Calculated properties

- thallium(I) telluride (Tl₂Te) (P3̄m1): r2SCAN+rVV10 bulk modulus K 23 GPa
- Ba16Ni15MnO32 (P2/m): r2SCAN+U ΔHf -2.0 eV/atom
- B2 Mn1 Rh1(001) surface (Amm2): r2SCAN surface energy σ 2.0 J m⁻²
- C4 W1 Zr3 (P6₃/mmc): r2SCAN average volume per atom 12 Å³/atom
- Pd5Tl3 (C2/c), (31-3) surface: r2SCAN E_vac − EF 4.2 eV
- cristobalite-like GeSe2 (I-42d): r2SCAN r2SCAN-calculated ε_inf 6.93
- Ca15 Hf1 O48 Sn16 (R3): B3LYP theoretical band-gap energy 2.0 eV
- boron nitride (BN) (R3m), start: r²SCAN: G0W0@r2SCAN minimum direct band gap Eg (G0W0 on r2SCAN) 10.10 eV, smallest vertical gap minus band gap by single-shot GW on r2SCAN orbitals 2.24 eV; vs lab value: BN (hexagonal (layered), P63/mmc): smallest direct gap 6.42 eV (film, 300 K, photocurrent excitation spectroscopy)